How well do first-principles methods describe C5H8Cl3MnNO (P21/c)?

### Volume
| source | value | notes |
|---|---|---|
| r²SCAN+rVV10 | 12.06 Å³/atom | calculated |
| measured | 12.60 Å³/atom | 153 K, diffraction |